polar o-ZrO2 with 3.12% of the cations replaced by Ba and 1.56% of the O sites left vacant as compensation ((111) film at +1% biaxial strain, one quasi-random Zr31BaO63 cell, uniform polarization reversal with the polar and spacer layers swapping roles) was studied in HSE06 on r2SCAN+rVV10 geometries, where its calculated VBM–CBM gap (at the transition state) equals 5.36 eV.
Within DFT (r2SCAN), the H interstitial paired with N replacing Se in 2H-WSe2 (2H polytype, at the measured lattice, charge 0, C3v symmetry, local vibrational mode: the 3rd highest of 5) is found to have a proportion of the vibrational mode's kinetic energy localised on the nitrogen of the defect of 0.88, a proportion of the vibrational mode's kinetic energy localised on the hydrogen of the defect of 0.07 and a polar angle θ of the displacement relative to c (defect N) of 0 °.
Within optB88-vdW//rev-vdW-DF2, SiClN(C(CH3)(NCH3))(CH3) at the Si-terminated NiSi2 (111) surface (remark: the same calculation in rev-vdW-DF2 missed its lab check) is found to have a formation energy with gas-phase CH4, NH3, SiH4, HCl and H2 molecules as reference of 1.89 eV.
RuTi [Pm-3m] was studied in RPBE on rescaled r2SCAN geometries, where its E_f equals -0.74 eV atom⁻¹. Experiment gives RuTi (Pm-3m) a formation enthalpy of -154 kJ/mol (calorimetry).
Within LAK on r2SCAN geometries, an O atom (bonded to 2 In, 1 Ga and 1 Zn; 3.91 Å from the defect) at interstitial H (charge +1; as a hydroxyl; nearest metals Zn at 2.3 Å, Zn at 2.4 Å, In at 2.5 Å, Ga at 2.7 Å and Ga at 3.4 Å) in InGaZnO4 (amorphous, low density, 5.53 g/cm³) (remark: such values missed their lab check; a learned potential made the glass) is found to have a ¹⁷O C_Q of 3.20 MHz.
SnO2 (P42/mnm) doped on the Sn site at an atomic ratio Ti/(Ti + Sn) = 2.08% (5.7×10²⁰ cm⁻³) (periodic array of neutral dopants, at the undoped r2SCAN lattice, site symmetry mmm) was studied in DFT (r2SCAN) (remark: not checked against measurements), where its average Ti nearest-neighbor distance equals 1.989 angstrom, its shortest bond length around Ti equals 1.983 angstrom, its maximum nearest-neighbor (NN) distance d_max of Ti equals 2.001 angstrom, its shift of Ti away from its nominal lattice site equals 0.00 angstrom and its mean NN distance dNN of the replaced atom (undoped host) equals 2.064 angstrom.
adsorbed CF3COOH on TMS-capped α-cristobalite SiO2(101), 2.4 O-TMS/nm² and 2.4 OH/nm² (coverage 0.61 per nm², intact) was studied in r2SCAN+rVV10 (remark: distant slab atoms move, so it may depend on the cell's size; one of several forms of this termination; at best metastable, as a reacted form is lower in r2SCAN+rVV10), where its adsorbate net charge from Bader analysis equals -0.05 e and its VL shift upon adsorption equals 0.21 eV.
Si–O bond cleavage in SiF3-OSi(NH2)3 (silicon oxynitride cluster model) via acid hydrolysis with H3O⁺ in water (3 further explicit waters, etchant at 1 mol/L, associative path) was studied in LC-ωPBE-D3(BJ)/SMD//B3LYP-D4 (remark: this method missed its lab check; in ωB97M-V/SMD it lies below a neighboring minimum, so is no barrier from that side), where its ΔG of TS2 vs. separated reactants (H transfer, 25 °C) equals -19.8 kJ mol⁻¹.
acetic acid adsorbed on fluorinated monoclinic HfO2(001), with 7.6 bridging F per nm² (coverage 0.95 per nm², intact) was studied in RPBE-D3//r2SCAN+rVV10 (remark: not checked against measurements; one of several forms of this termination; the surface is metastable, as it has a lower form), where its adsorption energy, negative when adsorption is favourable equals -1.24 eV.
SiHI3* → SiHI2* + I* on the Si-terminated (10-11) surface of hexagonal MoSi2 was studied in RPBE//rev-vdW-DF2 (remark: the saddle is mainly another motion than the bond's breaking; further bonds break past the saddle; the reactant is unbound in this method, so this means little), where its activation energy from the adsorbed reactant equals 0.38 eV.
Within DD-r2SCAN, Be replacing C in 4H-SiC (on the quasi-cubic site of C, net spin 0 μB at charge +2 and 1 μB at charge +1, in a metastable form at charge +1) (remark: it has rearranged away from the named sites; one charge is never the lowest (negative U)) is found to have a configuration coordinate displacement ΔQ for the +2/+1 transition of 1.64 amu^½ Å and a maximum displacement of any atom between the q = +2 and q = +1 geometries of 0.18 angstrom.
tricarbonyl(2,3-dimethylbutadiene)ruthenium adsorbed on hydroxylated α-Al2O3(0001), with 15.3 bridging OH per nm² (coverage 0.73 per nm², intact) was studied in HSE06-D3//r2SCAN+rVV10 (remark: not checked against measurements), where its adsorption energy, negative when adsorption is favourable equals -0.85 eV.
Within r2SCAN + Boltzmann transport with a constant mean free path, SrAl2Si2 [P-3m1] (r2SCAN structure) (remark: not checked against measurements) is found to have a [ρ(B) − ρ(0)]/ρ(0) (orbital, B ⊥ J, mean of three axes, Bλ = 100 T nm) of 3.4 %, a [ρ(B) − ρ(0)]/ρ(0) (orbital, B ⊥ J, mean of three axes, Bλ = 1000 T nm) of 150 %, an ordinary (orbital) longitudinal magnetoresistance averaged over three axes at a field–mean-free-path product of 100 T nm of 1.1 % and an ordinary (orbital) longitudinal magnetoresistance averaged over three axes at a field–mean-free-path product of 1000 T nm of 16 %.
N-decorated O vacancy near the interface of amorphous Al2O3 on amorphous InGaZn4O7 (0.1 Å into the amorphous Al2O3 from interface 1) was studied in hybrid DFT (HSE06) (remark: one site in one model; this method missed its lab check), where its isotropic hyperfine coupling constant A_iso of the 14N nucleus with the most spin density, charge state 0 equals 26.0 MHz.
the aqueous reaction Zn(OH)(H2O)2-OZn(OH)(H2O)2 + H2SO4 (Zn-O scission, cluster model of In, Ga, Zn or Sn oxide, e.g. IGZO, ITO) (3 further explicit waters, etchant at 1 mol/L, its parts already together, a path on which the metal first binds the new group) was studied in r2SCAN-D4/SMD//B3LYP-D4 (remark: this method missed its lab check; the change with temperature is unreliable; the metal has fewer neighbors than in many solids, so may react far more easily than its film; the metal may hold too few waters; ωB97M-V's barriers on metals are below measured ones; forms with a further bridge, which can be much lower, were left out), where its lg(k/s⁻¹) per bond from Eyring theory at 80 °C and c(preassociated etchant) = 1 mol/L equals 7.7 and its lg(k/s⁻¹) per bond from Eyring theory at 160 °C and c(preassociated etchant) = 1 mol/L equals 8.6.
The reaction C2H3O* + H2 → C2H4O + H* at a full inhibitor layer of acetic acid (bound by AcOH → C2H3O* + O* + ½ H2; 3.9 per nm²) on clean Mo(110) (1.54 nm² cell) was studied in RPBE//r2SCAN+rVV10 (remark: r2SCAN+rVV10 missed its lab check on layers' densities and losses), where its ΔE‡ (from the adsorbed state) equals 0.66 eV, its transition-state energy relative to the separated reactants equals 0.70 eV, its energy change of reaction from isolated reactants to adsorbed products equals -0.06 eV, its reaction energy between isolated reactants and isolated products equals -0.01 eV, its reaction energy from the separated reactants to the separated products, with the surface annealed equals -0.14 eV and its product desorption energy equals 0.05 eV.